CaLa2B10O19 (C2): calculated and measured properties

### Band gap
| source | value | notes |
|---|---|---|
| r2SCAN meta-GGA | 5.37 eV | calculated |
| GW (G0W0 from r2SCAN) | 9.13 eV | calculated |
| HSE06 hybrid DFT | 7.58 eV | calculated |
| experiment | 8.3 eV | - |

### Density
| source | value | notes |
|---|---|---|
| r2SCAN meta-GGA | 3.66 g/cm³ | calculated |
| experiment | 3.665 g/cm³ | single crystal, calculated from X-ray cell |

### Volume
| source | value | notes |
|---|---|---|
| r2SCAN meta-GGA | 10.34 Å³/atom | calculated |
| experiment | 10.33 Å³/atom | diffraction |